{"compound": "Cd2SeTe", "space_group": "P-4m2", "method": "Stillinger-Weber (force field)", "volume [Å^3/atom]": 30.7}
{"compound": "spinel CdAl2O4", "space_group": "Fd-3m", "method": "SevenNet-0+D3(BJ) (machine-learned potential)", "polycrystalline longitudinal sound velocity [km/s]": 7.063, "S-wave velocity of the polycrystalline material [km/s]": 3.262, "Debye temperature (elastic) [K]": 497.4}
{"compound": "gadolinium copper oxide", "space_group": "I4/mmm", "system": "uniaxial strain ε = -1% along [001]", "method": "PBE", "volume [Å^3/atom]": 13.0, "experiment": "unstrained Gd2CuO4 (I4/mmm): volume = 12.75 Å³/atom (diffraction)"}
{"compound": "Cr2N7Ti5", "space_group": "C2/m", "system": "C2/m chemical order, 33% hetero-pairs", "method": "revPBE", "electronic density of states near the Fermi level (within about 0.4 eV) [states/eV per atom]": 0.442, "spin polarization around the Fermi energy [%]": -0.21, "largest single-site spin moment (m_max) [μB]": 1.837}
{"compound": "zinc-blende aluminium nitride", "method": "PBEsol", "calculated VBM–CBM gap [eV]": 3.19, "experiment": "band gap = 5.34 eV (zincblende)"}
{"compound": "Heusler AlRu2Ta", "method": "MACE-MPA-0 (machine-learned potential)", "remark": "without LO-TO splitting", "maximum zone-center phonon frequency (no LO-TO splitting) [cm^-1]": 313}
{"compound": "ordered Sn0.25Si0.75O2", "space_group": "P2/m", "system": "+1.6% (001) biaxial strain", "method": "PBEsol", "electron band mass [m_e]": 0.38}
{"compound": "half-Heusler BiLuPt", "space_group": "F-43m", "method": "HSE06", "calculated VBM–CBM gap [eV]": 0.00}
{"compound": "Cl2CrGaS2", "system": "2D form", "method": "MACE-MPA-0 (machine-learned potential)", "average in-plane Young's modulus of the sheet [N/m]": 65.84}
{"compound": "ordered AuIn0.5Al1.5", "space_group": "Fmm2", "method": "PBE", "electronic density of states near the Fermi level (within about 0.2 eV) [states/eV per atom]": 0.353}
{"compound": "carbon", "space_group": "R-3m", "system": "-2% (0001) biaxial strain", "method": "rev-vdW-DF2", "perpendicular strain ε_⊥ along the (0001) normal [%]": -0.540}
{"compound": "AsGaPt6", "space_group": "P4/mmm", "method": "r²SCAN", "electronic density of states near the Fermi level (within about 0.2 eV) [states/eV per atom]": 0.648}
{"compound": "ClCs2F", "space_group": "R-3m", "method": "PBE", "remark": "doubtful", "harmonic mean of the directional hole effective masses [m_e]": 2.843}
{"compound": "W2Si3C5", "space_group": "R3m", "system": "-1% uniaxial strain along [0001]", "method": "PBEsol", "electronic density of states near the Fermi level (within about 0.2 eV) [states/eV per atom]": 0.281, "E_strain [meV/atom]": 1.396, "applied uniaxial stress (σ > 0 for tension) [GPa]": -4.178}
{"compound": "HfO6SnZn2", "space_group": "R3", "method": "SevenNet-0 (machine-learned potential)", "volume [Å^3/atom]": 11.8}
{"compound": "ordered CdS0.75Se0.25", "space_group": "P3m1", "method": "PBE", "volume [Å^3/atom]": 27.2}